{"compound": "Ca4Bi2O", "space_group": "I4/mmm, No. 139", "system": "(100) face, 9.4 Å thick film", "method": "MACE-MPA-0+D3(BJ) (machine-learned potential)", "surface energy per unit area [J m-2]": 0.94}
{"compound": "1T-VS2", "space_group": "P-3m1, No. 164", "system": "2D form, 2L", "method": "rev-vdW-DF2", "cleaving energy [J m-2]": 0.47}
{"compound": "SnGeSe2", "space_group": "Pmc2_1, No. 26", "system": "2D form, 4L", "method": "rev-vdW-DF2", "remark": "doubtful", "cleaving energy [J m-2]": 0.53}
{"compound": "Ca2SnO4", "space_group": "Pbam, No. 55", "method": "PBE+D3", "E_form [eV/atom]": -2.45}
{"compound": "NiSi", "space_group": "Pmmn, No. 59", "method": "r²SCAN+rVV10", "DOS within ~0.4 eV of EF [states/eV per atom]": 0.264}
{"compound": "Mg2PdZn", "space_group": "P4/mmm, No. 123", "method": "PBEsol", "calculated Eg [eV]": 0.00}
{"compound": "Sc3InN4", "space_group": "Cmmm", "method": "LDA", "lattice parameter a [Å]": 6.289, "unit-cell edge length b [Å]": 8.989, "c lattice constant [Å]": 3.172, "density ρ [g/cm^3]": 5.662, "average nearest-neighbor distance ⟨dNN⟩ [Å]": 2.210, "average distance between In and its 6 nearest neighbours [Å]": 2.285}
{"compound": "Nb3W", "space_group": "Fm-3m, No. 225", "system": "point defect Ta_W, on 1 of 8 sublattice sites", "method": "PBE", "DOS within ~0.4 eV of EF [states/eV per atom]": 1.085}
{"compound": "Si4CGe3", "space_group": "Amm2, No. 38", "system": "point defect Ge_i×, relative to the pure elements, supercell of 32 atoms", "method": "PBE", "remark": "doubtful: it includes the strain energy of another functional's geometry", "defect formation energy [eV]": 0.78}
{"compound": "Cd2SSe", "space_group": "P4/mmm, No. 123", "system": "(110) face, 8.3 Å thick film", "method": "PBE+D3", "remark": "doubtful", "work function [eV]": 5.09}
{"compound": "C", "system": "2D form, with +1.5% equibiaxial strain applied in the sheet plane", "method": "PBEsol", "calculated HOMO-LUMO gap [eV]": 0.000}
{"compound": "W2S3Te", "space_group": "P3m1", "system": "neutral Te-on-W antisite (next to 6 S), 24-atom cell", "method": "HSE06", "calculated largest energy gap near the Fermi level [eV]": 0.706, "calculated HOMO-LUMO gap [eV]": 0.208}
{"compound": "Ga3AlO6", "space_group": "R3", "method": "PBE", "calculated largest energy gap near the Fermi level [eV]": 3.045, "calculated HOMO-LUMO gap [eV]": 3.045, "measured": "Al0.5Ga1.5O3 (alloy, monoclinic beta, C2/m): band gap = 5.15 eV (film, XPS energy loss onset)"}
{"compound": "CaCu5-type YCo5", "method": "LDA", "V/N [Å3/atom]": 12.8, "measured": "volume = 14.02 Å³/atom (diffraction)"}
{"compound": "Sc2GaAlO6", "space_group": "R3, No. 146", "system": "point defect V_Al×, relative to the pure elements, supercell of 40 atoms", "method": "PBEsol", "defect formation energy [eV]": 12.57}
{"compound": "TaNbN2", "space_group": "C2", "method": "PBE", "average distance between N and its 5 nearest neighbours [Å]": 2.151}
{"compound": "RbBr", "space_group": "P4/mmm, No. 123", "system": "point defect Br_i×, +1% biaxial strain in the (001) plane, 32-atom supercell", "method": "LDA", "maximum atomic displacement in the host lattice [Å]": 0.839}
{"compound": "ε-Ag3Sn", "space_group": "Pmmn", "system": "(100) surface, 9.6 Å film", "method": "WC", "remark": "doubtful: it includes the strain energy of another functional's geometry", "surface energy per unit area [J m-2]": 0.74}
{"compound": "NbMoS4", "space_group": "Pmma, No. 51", "method": "PBE+D3(BJ)", "lattice parameter a [Å]": 11.86, "unit-cell edge length b [Å]": 3.230, "c lattice constant [Å]": 5.603}
{"compound": "hexagonal TaSi2", "method": "PBE", "DOS within ~0.2 eV of EF [states/eV per atom]": 0.357}
{"compound": "TaC", "system": "(110)-oriented film, with a thickness of about 8 Å", "method": "r2SCAN", "DOS within ~0.2 eV of EF [states/eV per atom]": 0.267}
{"compound": "CdNiTiTe4", "system": "point defect Cd_Te× (next to 3 Ni and 3 Ti) in a sheet, 28 atoms/cell", "method": "PBE", "remark": "doubtful", "net spin magnetization integrated over the cell [μB]": 0.457, "maximum local spin moment [μB]": 0.279}
{"compound": "PbSe", "space_group": "Cmcm, No. 63", "system": "2D form, number of layers: 1", "method": "rev-vdW-DF2", "ionization energy [eV]": 4.63}
{"compound": "PdAu", "space_group": "P4/nmm, No. 129", "system": "(100) face, 8.6 Å thick film", "method": "EAM (force field)", "surface energy per unit area [J m-2]": 1.43}